Calculations on BaPb$_2$As$_2$O$_8$ (No. 1) (biaxially strained by +1% in the (010) plane) with PBEsol yield a volume of 15 Å³ per atom.

Calculations on Ta$_2$Nb$_3$N$_5$ (No. 8) with PBE yield a volume of 11 Å³ per atom.

With PBEsol, we obtain for TaNb$_2$CN$_2$ (No. 71) (biaxially strained by +1.5% in the (001) plane) a volume of 11 Å³ per atom.

With PBEsol, we obtain for Cr6ZnGeC2 (P4/mmm) a volume of 11 Å³ per atom.

Calculations on Mo (No. 229) (at 8 GPa) with PET-OMat-S (machine-learned potential) yield a volume of 15 Å³ per atom. When Mo (Im-3m) at ambient pressure is measured, the volume is 15.57 Å³/atom (diffraction).

With GFN1-xTB (tight binding), we obtain for WMo3S4Se4 (Pm) (-1% biaxial strain in the (001) plane) (remark: doubtful: it relaxed to a cell whose proportions differ from the given one's by over 8%) a volume of 18 Å³ per atom.

With PET-OMAD-S+D3(BJ) (machine-learned potential), we obtain for SrHgPBr (No. 25) (ε_[001] = -2%, uniaxial) a volume of 26 Å³ per atom.

Calculations on TiCl$_4$ (No. 13) with PBE+D3(BJ) yield a volume of 25 Å³ per atom. Experiment gives TiCl4 (P21/c) a volume of 29.62 Å³/atom (150 K, diffraction).

With r2SCAN, we obtain for NaNbN$_2$ (No. 166) (ε_[1$\bar{1}$00] = +1%, uniaxial) a volume of 12 Å³ per atom.

With PBE, we obtain for GeVCSn (No. 25) a volume of 19 Å³ per atom.

Calculations on Hf$_3$CoNi$_2$P$_3$ (No. 38) with PBE yield a volume of 14 Å³ per atom.

Calculations on FeNiP2Cl2 (Pm) (at 6 GPa) with r2SCAN yield a volume of 15 Å³ per atom.

Calculations on FeNi (No. 166) with PBEsol yield a volume of 11 Å³ per atom. Experimentally, FeNi (P4/mmm) has a volume of 11.49 Å³/atom (diffraction).

With PBEsol, we obtain for SnSi$_4$Ge$_5$ (No. 82) (ε_[100] = +2%, uniaxial) a volume of 23 Å³ per atom.

With LDA, we obtain for MgZn$_3$O$_4$ (No. 156) (ε_[1$\bar{1}$00] = -0.8%, uniaxial) a volume of 11 Å³ per atom.

Calculations on γ-Nb4N3 (I4/mmm) with PET-OMat-S (machine-learned potential) yield a volume of 12 Å³ per atom.

Calculations on In2GaAlO6 (R3) with PBEsol yield a volume of 11 Å³ per atom.

Calculations on HfZrS$_4$ (No. 11) with LDA yield a volume of 19 Å³ per atom.

Calculations on CsCl-type ZrIr with r2SCAN yield a volume of 18 Å³ per atom. When ZrIr (Pm-3m) is measured, the volume is 18.26 Å³/atom (diffraction).

Calculations on SnGe$_3$Si$_2$N$_8$ (No. 5) with PBEsol yield a volume of 11 Å³ per atom.

With MACE-MPA-0+D3(BJ) (machine-learned potential), we obtain for Ca2Nb2O7 (Fd-3m) (-0.5% biaxial strain in the (110) plane) a volume of 13 Å³ per atom. In experiments on unstrained Ca2Nb2O7 (Fd-3m), the volume is 12.56 Å³/atom (diffraction).

With PET-OMAD-S (machine-learned potential), we obtain for zincblende AgBr a volume of 29 Å³ per atom. In the lab, AgBr (Fm-3m) shows a volume of 24.07 Å³/atom (diffraction).

With PBEsol, we obtain for Nd$_2$BiO$_2$ (No. 139) a volume of 21 Å³ per atom.

Calculations on TaSe$_2$ (No. 194) with r2SCAN+rVV10 yield a volume of 22 Å³ per atom. In the lab, it shows a volume of 21.58 Å³/atom (diffraction).